Simulation summary

1. Pb3C [Cmme]: r2SCAN+SOC density of states within about 0.2 eV of the Fermi level 0.380 states/eV per atom
2. trigonal GaGeSb [P3̄m1]: r2SCAN density of states within about 0.2 eV of the Fermi level 0.052 states/eV per atom
3. hexagonal Mn₆BSi₂ [P6̄2m], without spin polarization: r2SCAN density of states within about 0.2 eV of the Fermi level 1.608 states/eV per atom, energy relative to the ferromagnetic start 576.8 meV per Mn atom
4. MgZnSn [P63/mmc], on the lattice of MgZnGe: HSE06 density of states within about 0.2 eV of the Fermi level 0.144 states/eV per atom
5. cubic Sn [Pm3̄m]: PBEsol density of states within about 0.2 eV of the Fermi level 0.570 states/eV per atom, shear modulus (Hill average) 15.54 GPa, Young's modulus (Hill average) 42.56 GPa, elastic constant C44 3.23 GPa, Poisson's ratio (Hill average) 0.369; vs observed: Sn (I41/amd): shear modulus 20 GPa, Poisson's ratio 0.36; Sn (β, I41/amd): Young's modulus 54 GPa
6. monoclinic AuAg₂Sn₄ [C2/m]: LDA density of states within about 0.2 eV of the Fermi level 0.396 states/eV per atom
7. tetragonal CaWMnP₂ [I4̄m2], +2% strain applied along the [100] axis: PBEsol+SOC density of states within about 0.2 eV of the Fermi level 0.640 states/eV per atom, largest spin moment on one atom 2.315 μB, largest orbital moment on one atom, in size 0.087 μB
8. rhombohedral Ag₄Al [R3̄m], cell parameters taken from Ag₄Sn: r2SCAN density of states within about 0.2 eV of the Fermi level 0.286 states/eV per atom
9. cubic Fe₃IrN [Pm3̄m]: PBEsol+SOC density of states within about 0.2 eV of the Fermi level 1.064 states/eV per atom, largest spin moment on one atom 2.157 μB, largest orbital moment on one atom, in size 0.129 μB
10. TaMoN [P4/nmm], +1% uniaxial strain along [001]: LDA density of states within about 0.2 eV of the Fermi level 0.265 states/eV per atom
11. rhombohedral Mg₂Rh₃Pt [R3̄m], P = 2.5 GPa: HSE06 density of states within about 0.2 eV of the Fermi level 0.325 states/eV per atom
12. monoclinic TaNbCo₂ [P2₁/m]: SCAN+rVV10 density of states within about 0.2 eV of the Fermi level 0.495 states/eV per atom
13. tetragonal Sr₂Pd₃AuBi₄ [P4̄m2]: MS-B86bl density of states within about 0.2 eV of the Fermi level 0.424 states/eV per atom
14. cubic BaPbO3 [Pm-3m]: PBEsol+SOC density of states within about 0.2 eV of the Fermi level 0.351 states/eV per atom
15. orthorhombic Sr₂Cu₃O₅ [Cmmm], under biaxial strain of -1% in the (010) plane: HSE06 density of states within about 0.2 eV of the Fermi level 0.211 states/eV per atom, energy relative to the unstrained cell 0.296 meV/atom, mean in-plane stress, positive in tension -0.286 GPa
16. tetragonal InGaAlP₃ [I4mm], cell parameters taken from InGaAlAs₃: r2SCAN density of states within about 0.2 eV of the Fermi level 0.303 states/eV per atom